{"formula": "β-gallium oxide", "sg": "C2/m", "xc": "LDA", "compression modulus [GPa]": 183, "experiment": "bulk modulus = 185 GPa (β, Voigt average from measured single-crystal stiffnesses)"}
{"formula": "zinc-blende aluminum arsenide", "sg": "F4̄3m", "xc": "r²SCAN", "E_f [eV per atom]": -0.63, "experiment": "formation enthalpy = -120 kJ/mol, or -0.6 eV/atom"}
{"formula": "CuSe₃Br", "sg": "Pmna", "xc": "B3LYP", "compression modulus [GPa]": 15}
{"formula": "ThCr2Si2-type LaPd₂As₂", "xc": "r2SCAN+rVV10", "cohesive energy per atom [eV per atom]": 4.85}
{"formula": "molybdenum sesquisulfide", "sg": "P2₁/m", "xc": "PBE+D3", "E_f [eV per atom]": -0.80, "experiment": "formation enthalpy = -387 kJ/mol, or -0.802 eV/atom (298 K)"}
{"formula": "rutile manganese(II) fluoride", "sg": "P4₂/mnm", "xc": "HSE06", "calculated band gap Eg [eV]": 4.81, "experiment": "band gap = 9.0 eV (rutile)"}
{"formula": "α-Cs3Sb2Cl9", "sg": "P321", "xc": "r2SCAN+D4", "calculated band gap Eg [eV]": 2.50, "experiment": "band gap = 2.96 eV (powder, diffuse reflectance)"}
{"formula": "half-Heusler MnNiSb", "xc": "HSE06+D3", "spin moment of manganese [μB]": 4.08, "spin moment of nickel [μB]": 0.10, "experiment": "ordered moment = 3.79 μB (for Mn, at 15 K, by polarised neutron scattering), ordered moment = 0.19 μB (for Ni, at 15 K, by polarised neutron scattering)"}
{"formula": "hexavanadium tridecaoxide", "sg": "C2/m", "xc": "revPBE, Reuss's bound, as under hydrostatic pressure", "compression modulus [GPa]": 110}
{"formula": "Tl2BiP2S7", "sg": "C2/c", "xc": "revPBE+D3", "remark": "D3 may have made this false; it relaxed far from the starting structure", "atomic volume [Å³/atom]": 25.7, "experiment": "volume = 25.30 Å³/atom (175 K, diffraction)"}
{"formula": "scheelite SrWO4", "sg": "I41/a", "xc": "r2SCAN+D4", "remark": "the highest polar mode's", "TO phonon frequency at Γ [1/cm]": 809}
{"formula": "γ-CuBr", "sg": "F-43m", "xc": "r²SCAN", "atomic volume [Å³/atom]": 22.6, "experiment": "volume = 23.03 Å³/atom (diffraction)"}
{"formula": "Sr₃Cu₂Sc₂O₅S₂", "sg": "I4/mmm", "xc": "GGA-PBE", "unit-cell edge length a [angstrom]": 4.090, "cell parameter along the c axis [angstrom]": 26.184, "experiment": "a = 4.07, c = 26.02 Å (powder X-ray diffraction)"}
{"formula": "alpha-ferric oxide", "xc": "vdW-DF-cx", "atomic volume [Å³/atom]": 9.7, "experiment": "volume = 10.06 Å³/atom (diffraction)"}
{"formula": "L12 LaPd₃", "sg": "Pm3̄m", "xc": "RPBE", "atomic volume [Å³/atom]": 19.5, "experiment": "volume = 18.89 Å³/atom (diffraction)"}
{"formula": "antifluorite magnesium silicide", "xc": "GGA-PBE", "high-frequency dielectric constant": 15.4, "experiment": "electronic permittivity = 13.3 (300 K, quoted from Madelung's handbook)"}